Al4As3P (P-43m) by B3LYP → calculated lowest direct bandgap 2.799 eV
Pb2TiSnO6 (Amm2), shear strain of +2.25% between the [001] and [010] directions by PBEsol+U → calculated E_g 2.04 eV
W2Mo2SeTe7 (Pm), uniaxially strained by -0.5% along [010] by GLLB-SC → calculated E_g 1.16 eV
Mn3S2Te (P3m1), on the lattice of Cd3S2Te by PBE → magnetic moment 2.49 μB per atom
Yb3YNi4Sb4 (P-43m), external pressure of 12 GPa by PBEsol → unit-cell edge length a 6.053 Å, theoretical density 9.957 g/cm^3, average nearest-neighbour interatomic distance 2.619 Å, average Yb-site bond length (4 nearest neighbors) 2.623 Å
LiZnSb (P63mc), +2.4% uniaxial strain along [010] by LDA → average strain perpendicular to the loading direction -0.641 %
NiAs-type MoN (P6_3/mmc), +0.75% equibiaxial strain in (0001) by RPBE → calculated E_g 0.00 eV; vs experimental value: unstrained MoN (phase not stated): band gap 0 eV (a metal, no gap)
Mn2O3 (R-3c), ferromagnetic by PBEsol → largest atomic spin magnetic moment 1.680 μ_B; vs experimental value: Mn2O3 (Pbca): ordered moment 3.1 μB (for Mn, 2 K, neutron powder diffraction)
ThSbTe (P4/nmm) by r2SCAN → unit-cell edge length a 4.449 Å, cell length c 9.177 Å, theoretical density 8.802 g/cm^3, average nearest-neighbour interatomic distance 3.241 Å
InGa2P3 (R3), external pressure of 3 GPa by HSE06@PBE → calculated lowest direct bandgap 1.734 eV
HgZnSSe (P3m1), +1.6% biaxial (0001) strain at constant perpendicular cell length by Stillinger-Weber (force field) (remark: without LO-TO splitting) → highest optical phonon frequency at Γ 408 cm⁻¹
PtNi3Si4 (Pm), -0.5% equibiaxial strain in (001) by PBEsol → longest Ni–X distance (X = first-shell neighbor) 2.767 Å, lattice strain perpendicular to the (001) planes 0.523 %
TiMoSe2S2 (P-6m2), -2% equibiaxial strain in (0001) by PBE+D3(BJ) → density of states within about 0.2 eV of the Fermi energy 0.266 states/eV per atom, ΔE vs. the undeformed cell 9.085 meV atom⁻¹, average in-plane stress (σ_xx + σ_yy)/2 (tensile > 0) -3.653 GPa
LaBiAl2O6 (P4/nbm) by PBE+D3(BJ) → conduction-band effective mass 0.57 m_e
WMoS3Se (P3m1), -1.5% equibiaxial strain in (0001) by SevenNet-l3i5+D3(BJ) (machine-learned potential) → atomic volume 17.6 Å3/atom
Al2PAs (P3m1), +2% biaxial (0001) strain at constant perpendicular cell length by r2SCAN → static dielectric constant κ 10.2
L12 YTl3 by LDA → ν (Hill average) 0.347, speed of sound (longitudinal, polycrystalline) 2.821 km s⁻¹, polycrystalline transverse sound velocity 1.366 km s⁻¹, elastic Debye temperature θ_D 157.0 K
ZrSi7C5Ge3 (Pm) by PBEsol → atomic volume 13.4 Å3/atom
Ge3Si2C (P3m1) by MACE-MPA-0 (machine-learned potential) → atomic volume 18.4 Å3/atom
HfZrSe2Te2, two-dimensional structure, strained -1.5% along both in-plane axes by PBEsol → density of states within about 0.2 eV of the Fermi energy 0.263 states/eV per atom, ΔE vs. the undeformed cell 3.366 meV atom⁻¹, mean in-plane stress (σ_xx + σ_yy)/2 (negative in compression) -0.876 N/m
M'-YTaO4 (P2/c), +2% uniaxial strain along [010] by PBEsol (remark: doubtful) → hole effective mass (harmonic mean over directions) 2.507 m_e
MnSeO4 (Cmcm), collinear AFM, moments changing sign from one (001) plane to the next by LDA+U → largest atomic spin magnetic moment 4.545 μ_B; vs experimental value: MnSeO4 (α, NiSO4 type, Cmcm): ordered moment 4.76 μB (for Mn, 5 K, neutron diffraction)
LiLaBi2 (P4/nmm) by PBEsol → calculated E_g 0.00 eV
In2Ga5As7 (R3m), -1% equibiaxial strain in (0001) by PBE → atomic volume 25.0 Å3/atom
Cs2IBr (R-3m) by r2SCAN → atomic volume 53.7 Å3/atom
Cd3SiO5 (P4/nmm) by HSE06@PBE → calculated E_g 2.47 eV
Sc5InN6 (Cmmm) by MACE-MPA-0 (machine-learned potential) → min. optical phonon freq. at Γ (imag. as negative) 152.3 cm⁻¹
Zr3Hf2O10 (C2/m) by MACE-MPA-0 (machine-learned potential) → atomic volume 11.2 Å3/atom
KBaZrNbO6 (F-43m), +1.6% biaxial strain in the (001) plane by PBEsol (remark: without LO-TO splitting) → highest optical phonon frequency at Γ 811 cm⁻¹
Si3P4 (P31c) by PBEsol+D3 → calculated E_g 0.67 eV
PbSrHfNbO6 (F-43m), -0.5% equibiaxial strain in (001) by PBEsol → theoretical density 8.246 g/cm^3, average nearest-neighbour interatomic distance 2.177 Å, shortest bond length from Hf to its first coordination sphere 2.049 Å, longest Hf–X distance (X = first-shell neighbor) 2.065 Å, lattice strain perpendicular to the (001) planes 0.272 %
NaAgTaNbO6 (R3) by PBEsol → calculated lowest direct bandgap 2.755 eV